{"compound": "Al4 Co7 Sn1", "space_group": "P-3m1, no. 164", "method": "DFT (PBEsol)", "transverse sound velocity vt of the polycrystalline aggregate [km s⁻¹]": 3.066, "Debye temperature derived from elastic moduli [K]": 446.9}
{"compound": "Hf2PdN", "space_group": "Cmcm", "method": "r2SCAN+D3(BJ)", "average DOS within approximately ±0.2 eV of the Fermi level [states/eV per atom]": 0.606}
{"compound": "Ti2Co3Al", "space_group": "P4/mmm", "system": "-0.75% biaxial strain in the (001) plane", "method": "DFT (PBEsol)", "average DOS within approximately ±0.2 eV of the Fermi level [states/eV per atom]": 0.801, "spin polarisation of the electronic states near the Fermi level [%]": 20.96, "highest spin magnetic moment among all atomic sites [μ_B]": 0.833, "MAE (positive for easy axis) [meV per atom]": -0.003, "uniaxial magnetocrystalline anisotropy constant Ku (positive for easy axis) [MJ/m³]": -0.045, "orbital part of the moment on the most strongly magnetic element [μ_B]": 0.019}
{"compound": "B3 Cr5", "space_group": "I4/mcm, no. 140", "system": "(001) plane strained biaxially by -1.5%", "method": "HSE06 hybrid DFT", "atomic volume [Å3/atom]": 8.7, "experiment": "unstrained B3 Cr5 (I4/mcm): volume = 9.18 Å³/atom (diffraction)"}
{"compound": "Fe1 Lu1 N1 Se1", "space_group": "P4/mmm, no. 123", "method": "r2SCAN meta-GGA", "remark": "not the ground state", "density [g/cm^3]": 8.351, "mean NN distance [Å]": 2.407, "a-axis lattice constant [Å]": 3.404, "unit cell dimension c [Å]": 5.558, "mean distance between the selenium site and the 6 closest atoms [Å]": 2.531}
{"compound": "Al1 Ga1 Hg1 Se2 Te2", "space_group": "C2, no. 5", "method": "r2SCAN meta-GGA", "directional harmonic mean hole mass ⟨1/mh*⟩⁻¹ [m0]": 0.307}
{"compound": "Cr1 O12 W3", "space_group": "Cm, no. 8", "system": "at a pressure of 20 GPa", "method": "rev-vdW-DF2", "atomic volume [Å3/atom]": 12.3}
{"compound": "Ag1 Al8 Cu3", "space_group": "C222, no. 21", "method": "WC", "remark": "doubtful", "average DOS within approximately ±0.4 eV of the Fermi level [states/eV per atom]": 0.319}
{"compound": "Cu1 H4 N1 Te4 W1", "space_group": "I-4, no. 82", "method": "SCAN+rVV10", "theoretical smallest valence-to-conduction band gap at the same k-point [eV]": 1.029}
{"compound": "Bi1 Sb1 Te3", "space_group": "C2/m, no. 12", "method": "HSE06 hybrid DFT", "average DOS within approximately ±0.2 eV of the Fermi level [states/eV per atom]": 0.042}
{"compound": "C10H8Cl2CuI2N2", "space_group": "P-1", "method": "optB88-vdW", "electron effective mass m* [m0]": 3.11}
{"compound": "Ga1 Mg2 Si1 Sr2", "space_group": "P21/m, no. 11", "method": "HSE06 hybrid DFT", "theoretical band gap [eV]": 0.00}
{"compound": "Cr1 Rh4", "space_group": "I4/m, no. 87", "method": "DFT (PBEsol)", "atomic volume [Å3/atom]": 13.2}
{"compound": "Al4As3Sb", "space_group": "R3m", "method": "PBE0", "theoretical band gap [eV]": 1.94}
{"compound": "Cu3 Nb1", "space_group": "I4/mmm, no. 139", "method": "MACE-MPA-0 (machine-learned potential)", "GH [GPa]": 44.38, "E_VRH [GPa]": 122.8, "Poisson's ratio (Voigt–Reuss–Hill average)": 0.383}
{"compound": "CSe", "space_group": "Pnma", "system": "at 1 GPa", "method": "r2SCAN+D3(BJ)", "directional harmonic mean hole mass ⟨1/mh*⟩⁻¹ [m0]": 1.520}